Calculated properties

crystal & space group & system & measured & method & EA [eV] \\
\hline
In2NAs & P3m1 & (11-20) surface, 7.7 Å film & - & PBEsol & 4.6 \\
2H-WS$_{2}$ & - & 2D slab, 3-layer & WS2 (R3m): electron affinity 3.62 eV (film, 1 layer, inverse photoemission with UPS) & r²SCAN & 4.0 \\
GaInSbAs(11$\bar{2}$0) surface & R3m & thickness t = 8.6 Å & - & PBEsol & 3.9 \\
ordered Si$_{1.5}$Ge$_{0.5}$C(100) surface & C2 & thickness t = 15.2 Å & - & PBE+D3(BJ) & 4.6 \\